1. GaInAsSb (C2/m), at 4 GPa: PET-OMAD-S (machine-learned potential) mean atomic volume 21.3 Å3/atom
2. rock-salt calcium telluride (Fm-3m): hybrid DFT (HSE06) calculated band gap Eg 2.41 eV [observed: optical gap 4.1 eV]